Ba2CuO2Br (space group Pmmn); HSE06 hybrid DFT; calculated energy band gap 3.7 eV
CsCu3S2 (space group P-3m1); HSE06 hybrid DFT; calculated energy band gap 2.6 eV
triclinic OPbS26Zn26 (space group P1); r2SCAN meta-GGA; calculated energy band gap 2.5 eV
LaYNi4 (space group P4/nmm); r2SCAN meta-GGA; calculated energy band gap 0.0 eV
CdI2-type GeI2; DD-r2SCANH with spin-orbit coupling; calculated energy band gap 2.8 eV [experiment: band gap = 2.59 eV (optical measurement)]
orthorhombic BFO (space group Pca2_1); r2SCAN meta-GGA; calculated energy band gap 9.9 eV
BaMg2Si2 (space group I4/mmm); GGA-PBE; calculated energy band gap 0.0 eV
tetragonal Br2K4O (space group I4/mmm); r2SCAN meta-GGA; calculated energy band gap 1.4 eV
rhombohedral Ca4O5Sr (space group R-3m), permittivity: HSE06; an optimally tuned hybrid with spin-orbit coupling and HSE06's permittivity; calculated energy band gap 6.1 eV
monoclinic Ce4H7N7 (space group Pm), spin polarization neglected; r2SCAN+rVV10; calculated energy band gap 1.4 eV
orthorhombic BaBiIO2 (space group Cmcm); HSE06 hybrid DFT; calculated energy band gap 3.9 eV
orthorhombic Ir3Sb3ThZr2 (space group Imm2); HSE06 hybrid DFT; calculated energy band gap 1.9 eV
trigonal O2Pb (space group P-3m1); HSE06 hybrid DFT; calculated energy band gap 1.2 eV [experiment: O2Pb (β, P42/mnm): optical gap = 1.7 eV]
orthorhombic CN4Si2 (space group Aea2); HSE06 hybrid DFT; calculated energy band gap 5.8 eV
Ca2NF (space group I41/amd); HSE06 hybrid DFT; calculated energy band gap 2.9 eV
orthorhombic CoNSr (space group Cmcm); r2SCAN+rVV10; calculated energy band gap 0.3 eV
orthorhombic LiMgO4V (space group Cmcm), start: r²SCAN; GW (G0W0 from r2SCAN); calculated energy band gap 6.0 eV [experiment: band gap = 3.43 eV (powder, UV-Vis diffuse reflectance)]
trigonal KNaP2Zn2 (space group P-3m1); HSE06 hybrid DFT; calculated energy band gap 1.9 eV
orthorhombic Cu3NbS2Te2 (space group Cmm2); HSE06 hybrid DFT; calculated energy band gap 1.7 eV
cubic perovskite Cl3KMg; evGW0; calculated energy band gap 8.4 eV
LaIr2Sn2 (space group P4/nmm); GGA-PBE; calculated energy band gap 0.0 eV
rhombohedral BiBrCa2 (space group R-3m); HSE06 hybrid DFT; calculated energy band gap 1.1 eV
orthorhombic AlK2NaO3 (space group Cmme); HSE06 hybrid DFT; calculated energy band gap 4.8 eV
rhombohedral LaRbSe2 (space group R-3m); HSE06 hybrid DFT; calculated energy band gap 3.0 eV